{"formula": "Ni2AuSn", "sg": "I4/mmm", "case": "substitutional Pb impurity at the Sn site (Pb_Sn), 1-in-8 replacement", "xc": "DFT (PBEsol)", "density of states within about 0.4 eV of the Fermi level [states/eV per atom]": 0.573}
{"formula": "As10Te3", "sg": "R-3m", "case": "neutral As vacancy (site 1 of 5), 52-atom cell, As-rich", "xc": "DFT-LDA", "remark": "doubtful: it includes the strain energy of another functional's geometry", "formation energy [eV]": 1.44}
{"formula": "Ti2TaRu4Al", "sg": "P4/mmm", "case": "substitutional Pd impurity at the Ru site (Pd_Ru), 1-in-16 replacement", "xc": "DFT (PBEsol)", "density of states within about 0.4 eV of the Fermi level [states/eV per atom]": 0.348}
{"formula": "Co7Ag3", "sg": "Amm2", "xc": "DFT (PBEsol)", "density of states within about 0.4 eV of the Fermi level [states/eV per atom]": 0.975, "spin polarisation near the Fermi level [%]": -63.59, "largest spin moment on one atom [μB]": 1.676}
{"formula": "La2Zn3GaGe4", "sg": "P-4m2", "xc": "WC", "density of states within about 0.4 eV of the Fermi level [states/eV per atom]": 0.344}
{"formula": "CsRbVF2Br4", "sg": "I-4m2", "xc": "MACE-MPA-0+D3(BJ) (machine-learned potential)", "remark": "doubtful: it relaxed to a cell whose proportions differ from the given one's by over 8%", "volume [Å³ per atom]": 31.2}
{"formula": "CaPtZn3", "sg": "Cmcm", "case": "(110) surface, 10.3 Å film", "xc": "DFT (PBEsol)", "surface energy [J/m²]": 1.05}
{"formula": "HfNb2Ga2", "sg": "P4/mbm", "case": "(100) slab, 7.0 Å thin film", "xc": "hybrid DFT (HSE06)", "work function [eV]": 4.01}
{"formula": "Mg2Sc2Zr", "sg": "I4/mmm", "xc": "DFT-LDA", "remark": "doubtful: it includes the strain energy of another functional's geometry", "formation energy [eV per atom]": -0.03}
{"formula": "Pt6Pd2Cu", "sg": "P-6m2", "xc": "rVV10", "density of states within about 0.4 eV of the Fermi level [states/eV per atom]": 1.433}
{"formula": "Zr2NbIn", "sg": "P4/mmm", "case": "(110) slab, 12.4 Å thin film", "xc": "hybrid DFT (HSE06)", "remark": "doubtful: it includes the strain energy of another functional's geometry", "surface energy [J/m²]": 1.77}
{"formula": "zinc metavanadate", "sg": "Amm2", "case": "(110) slab, 3.7 Å thin film", "experimental value": "bulk ZnV2O6 (C2/m): band gap = 2.09 eV (powder, diffuse reflectance)", "xc": "HISS", "computed band gap [eV]": 4.96}
{"formula": "Co7Pt", "sg": "Fm-3m", "case": "substitutional Cu impurity at the Co site (Cu_Co) (next to 12 Co), 1-in-28 replacement", "xc": "DFT (r2SCAN)", "lattice constant a [Å]": 7.189, "mean distance from the doped site to its 12 nearest neighbours [Å]": 2.571, "change in volume per atom [%]": 0.348}
{"formula": "SnPt2Se6", "sg": "P-31m", "xc": "HSE06+D3", "computed smallest direct gap [eV]": 1.422, "hole mass (harmonic mean over directions) [m_e]": 0.713}
{"formula": "Co5Ni2Ga", "sg": "Amm2", "case": "substitutional Pb impurity at the Ga site (Pb_Ga), 1-in-4 replacement", "xc": "DFT (PBEsol)", "density of states within about 0.4 eV of the Fermi level [states/eV per atom]": 1.063, "spin polarisation near the Fermi level [%]": -55.47, "largest spin moment on one atom [μB]": 1.734}
{"formula": "TiV2Se6", "case": "freestanding sheet", "xc": "HISS", "remark": "doubtful: this k-mesh is coarse for a metal", "work function [eV]": 6.23}
{"formula": "Ba2PN3", "sg": "P-1", "case": "(001) slab, 12.5 Å thin film", "xc": "MACE-MPA-0+D3(BJ) (machine-learned potential)", "surface energy [J/m²]": 0.95}
{"formula": "Li2TlI2Cl", "sg": "I-42m", "xc": "HISS", "volume [Å³ per atom]": 31.0}
{"formula": "Mg3Cd2Zn3O8", "sg": "Pm", "case": "neutral Mg vacancy (V_Mg) (site 3 of 3), 32 atoms/cell", "xc": "DFT (r2SCAN)", "net spin moment of the cell [μB]": 2, "largest spin moment on one atom [μB]": 0.531}
{"formula": "Pd2SnP", "sg": "Pnma", "case": "(001) slab, 13.6 Å thin film", "xc": "hybrid DFT (HSE06)", "remark": "doubtful", "density of states within about 0.2 eV of the Fermi level [states/eV per atom]": 0.283}
{"formula": "SrTiPt2Al", "sg": "I-4m2", "case": "neutral Al vacancy (V_Al), 25 atoms/cell", "xc": "DFT (PBEsol)", "density of states within about 0.4 eV of the Fermi level [states/eV per atom]": 0.885}
{"formula": "La8AsP2NS3", "sg": "C2/m", "xc": "DFT (r2SCAN)", "volume [Å³ per atom]": 27.7}
{"formula": "CaSc2Zn9", "sg": "C2/m", "xc": "LDA (VWN)", "density of states within about 0.4 eV of the Fermi level [states/eV per atom]": 0.613}
{"formula": "RbNaTeBr6", "sg": "P312", "case": "neutral native Rb interstitial (Rb_i), 27 atoms/cell", "xc": "mTASK", "computed widest gap near the Fermi level [eV]": 2.595, "computed gap between filled and empty levels [eV]": 0.000}
{"formula": "SrAu3Sn2", "sg": "C2/m", "case": "(110) slab, 9.2 Å thin film", "xc": "DFT (PBEsol)", "density of states within about 0.2 eV of the Fermi level [states/eV per atom]": 0.332}
{"formula": "Cs2PtF6", "sg": "Fm-3m", "case": "(110) surface, 6.3 Å film", "xc": "PBE0@PBE", "computed smallest direct gap [eV]": 5.711}
{"formula": "Li14MnCuO9", "sg": "P3", "xc": "hybrid DFT (HSE06)", "remark": "doubtful", "computed band gap [eV]": 0.31}
{"formula": "BaSrPdAg", "sg": "C2", "xc": "hybrid DFT (HSE06)", "volume [Å³ per atom]": 32.2}
{"formula": "RuFeIr4", "sg": "Pmmm", "case": "(110) slab, 8.7 Å thin film", "xc": "DFT (r2SCAN)", "density of states within about 0.2 eV of the Fermi level [states/eV per atom]": 1.065, "spin polarisation near the Fermi level [%]": -7.40, "largest spin moment on one atom [μB]": 3.162}
{"formula": "Pt2PdNi6", "sg": "P4_2/mnm", "xc": "PBEsol+SOC", "density of states within about 0.4 eV of the Fermi level [states/eV per atom]": 1.494, "largest spin moment on one atom [μB]": 0.692, "largest orbital moment on one atom, in size [μB]": 0.118}
{"formula": "In3Ga5Se4S4", "sg": "P3m1", "case": "substitutional Br impurity at the Se site (Br_Se) (site 2 of 4), 1-in-12 replacement", "xc": "rVV10", "computed gap between filled and empty levels [eV]": 0.000}
{"formula": "Ta4W3Mo", "sg": "Pmmm", "case": "neutral W vacancy (V_W) (site 2 of 2), supercell size: 32 atoms, reference: pure elements", "xc": "PET-OMat-S (machine-learned potential)", "formation energy [eV]": 3.20}